LAK run on Cd₂LaGe₂ [P3̄m1, No. 164] finished: computed energy band gap = 0.00 eV
PBEsol run on wurtzite GaSb [P63mc] (remark: doubtful: so small a gap may close between the k-points) finished: computed energy band gap = 0.06 eV; vs expt.: GaSb (P63mc): band gap 0.84 eV (nanostructure, monochromated valence EELS onset)
HSEsol run on SnPSe₃ [P2₁/c, No. 14], [100] axis strained by -3%, remaining dimensions unchanged finished: computed energy band gap = 1.82 eV; vs expt.: unstrained SnPSe3 (P21/c): band gap 1.73 eV (single crystal)
HSE06@PBE run on AlGa₃P₄ [P3m1, No. 156], [0001] axis strained by +2%, remaining dimensions unchanged finished: computed energy band gap = 2.08 eV